First-principles data

Crystal & Symmetry & System & Functional & Remark & Result & expt. \\
\hline
Cu3ZnTi24Se48I & Pm & (001) surface & r2SCAN+rVV10 & - & surface formation energy 0.10 J m-2 & - \\
orthorhombic AgNb3Se6 & Cmc21, No. 36 & (001) surface & r²SCAN & - & surface formation energy 0.30 J m-2 & - \\
orthorhombic MoTeS & Pnnm, No. 58 & - & the study of doping limits (r2SCAN+rVV10, against HSE06's band edges) & - & p-type dopability limit above the valence band edge -0.76 eV; n-type doping limit below the conduction band minimum -1.05 eV & - \\
monoclinic GdNbO4 & C2/c, No. 15 & - & HSE06 & - & computed smallest direct gap 5.38 eV & band gap = 4.93 eV (monoclinic fergusonite, powder, UV-vis diffuse reflectance) \\
cubic ThAuIn & F-43m, No. 216 & (331) surface & r²SCAN & may be polar & surface formation energy 1.42 J m-2 & - \\
orthorhombic ZnGa2SiN4 & Pmn21, No. 31 & - & the study of doping limits (r2SCAN, against HSE06's band edges) & - & p-type dopability limit above the valence band edge 2.31 eV; n-type doping limit below the conduction band minimum 0.50 eV & - \\
tetragonal Mg12Zn3NbTe16 & I-42m, No. 121 & - & r2SCAN+rVV10 & - & mean atomic volume 32.4 A^3/atom & - \\
YOI & P4/nmm & - & an estimate of Ce³⁺'s light (r2SCAN+U ΔSCF and a learned potential's force constants) & - & estimated Ce³⁺ Stokes shift 0.14 eV; est. emission FWHM per band (Ce³⁺ doublet, 300 K) 152 meV & - \\